cubic MoFeSi(1 1 0) slab (space group No. 216), without spin polarization / r²SCAN / surface formation energy 2.99 J/m^2
monoclinic Zn5Te4Se (space group No. 4) / r²SCAN / crystallographic density Dx 5.57 g cm⁻³ / energy above the lowest-energy combination of other phases 14 meV atom⁻¹ / cohesive energy 2.51 eV atom⁻¹
rhombohedral In3Te4Se (space group No. 166) / r²SCAN+rVV10 / total magnetic moment per atom 0.00 μB per atom
rhombohedral Cs3Pt2Cu (space group No. 167) / GGA-PBEsol / cell volume per atom 34.1 Å^3/atom
MgB2O4 (space group R-3) / r²SCAN / total magnetic moment per atom 0.00 μB per atom
rhombohedral KVO2 (space group No. 166) / r²SCAN / crystallographic density Dx 4.13 g cm⁻³ / energy above the lowest-energy combination of other phases 65 meV atom⁻¹ / cohesive energy 5.07 eV atom⁻¹
rhombohedral tin(II) phosphite (SnHPO3) (space group No. 146) / r²SCAN / cell volume per atom 17.2 Å^3/atom [experimental value: SnHPO3 (Cc): volume = 14.62 Å³/atom (295 K, diffraction)]
CuSi4P3 (space group Cm) / r²SCAN / crystallographic density Dx 3.05 g cm⁻³ / energy above the lowest-energy combination of other phases 50 meV atom⁻¹ / cohesive energy 4.25 eV atom⁻¹